Simulation summary

LiCo2 (space group P63/mmc), neutral vacancy on the Co sublattice (site 1 of 2), supercell size: 36 atoms, chemical potential limit: Li-rich
functional: PET-OMat-S (machine-learned potential)
E_form: 1.5 eV

BiSbSeTe2 (space group P2/m), free-standing 2D crystal, N = 2 layers
functional: HSE06
ionization potential: 5.0 eV

SiSSe (space group P3m1), Sb atom occupying a Si lattice site, on 1 of 9 sublattice sites
functional: HSEsol
calculated widest DOS gap near the Fermi level E_F: 0.503 eV
calculated E_LUMO − E_HOMO: 0.000 eV

GaAlPSb (space group R3m), neutral Ga antisite on the Al site, 28-atom cell, chemical potentials of the pure elements
functional: LDA
E_form: 0.4 eV

AlSb (space group F-43m), (110) surface, slab thickness = 6.5 Å
functional: PBE+D3
calculated band-gap energy: 0.0 eV
lab value: bulk AlSb (F-43m): band gap = 1.6 eV

Na2LiRh3O6 (space group C2/m), (010) surface, slab thickness = 9.4 Å
functional: r2SCAN0
ionization potential: 4.7 eV

TaWMoS6, Br atom occupying a S lattice site (next to 1 Ta and 2 W) in a sheet, on 1 of 30 sublattice sites
functional: PBEsol
remark: doubtful
workfunction: 5.7 eV

ordered W0.25Mo0.75N (space group P-6m2)
functional: MACE-MPA-0 (machine-learned potential)
average volume per atom: 10 A^3/atom

ordered Hf0.5Zr0.5O2 (space group Pc), (010) surface, slab thickness = 5.2 Å
functional: PBE0@PBE
CBM depth below vacuum: 2.4 eV

ilmenite-type MgGeO3 (space group R-3), Ag atom occupying a Mg lattice site, on 1 of 8 sublattice sites
functional: AM05
calculated widest DOS gap near the Fermi level E_F: 2.132 eV
calculated E_LUMO − E_HOMO: 0.000 eV
lab value: undoped MgGeO3 (Pbca): optical gap = 5.68 eV (polycrystal, 295 K, diffuse reflectance)

PbF2 (space group Fm-3m), (111) surface, slab thickness = 13.8 Å
functional: HSE06
ionization potential: 7.6 eV

rock salt AlN
functional: HSE06@PBE
calculated band-gap energy: 6.1 eV
lab value: AlN (2H, P63mc): band gap = 6.2 eV (300 K)

Au (space group Im-3m), (110) surface, slab thickness = 11.5 Å
functional: r2SCAN
average DOS within approximately ±0.2 eV of the Fermi level: 0.287 states/eV per atom

ordered In0.5Ga0.5Se (space group P3m1), free-standing 2D crystal, N = 2 layers
functional: r2SCAN+D3(BJ)
ionization potential: 5.9 eV

chalcopyrite AgGaS2
functional: PBE0@PBE
calculated direct gap E_g,dir: 2.941 eV
lab value: band gap = 2.73 eV (direct)

marcasite-type OsP2 (space group Pnnm), (010) surface, 11.8 Å film
functional: WC
calculated band-gap energy: 0.5 eV
lab value: bulk OsP2 (Pnnm): band gap = 1.2 eV (powder, 300 K, optical reflectance)

ordered WS0.5Se1.5 (space group P3m1), neutral Se antisite on the W site (next to 3 S and 3 Se), 24-atom supercell
functional: r2SCAN0
remark: doubtful
calculated widest DOS gap near the Fermi level E_F: 1.191 eV

WC-type MoP, (11-20) surface, slab thickness = 6.4 Å
functional: PBEsol
average DOS within approximately ±0.2 eV of the Fermi level: 0.752 states/eV per atom

delafossite CuInO2 (space group R-3m), neutral In antisite on the Cu site, 28-atom cell, chemical potentials of the pure elements
functional: LDA
remark: doubtful: it includes the strain energy of another functional's geometry
E_form: -0.4 eV

AsSbSe3 (space group Pnma), Mg atom occupying a Sb lattice site, on 1 of 8 sublattice sites
functional: SevenNet-l3i5 (machine-learned potential)
remark: doubtful: it includes the strain energy of another functional's geometry
substitutional energy: -1.5 eV

Mg2SnS3 (space group Immm), neutral vacancy on the S sublattice (site 1 of 2), 30-atom cell, chemical potentials of the pure elements
functional: SevenNet-l3i5 (machine-learned potential)
E_form: 2.1 eV

rock salt MgS, (001) surface, slab thickness = 10.4 Å
functional: RPBE+D3
ionization potential: 5.5 eV

CoPt, (11-20) thin film, around 8 Å thick, {110} surface in the parent cubic setting, substitutional Ir on the outermost Co sites
functional: LDA
workfunction: 5.5 eV

MoSnSi (space group P3212), (0001) surface, slab thickness = 11.7 Å
functional: PBEsol
workfunction: 4.3 eV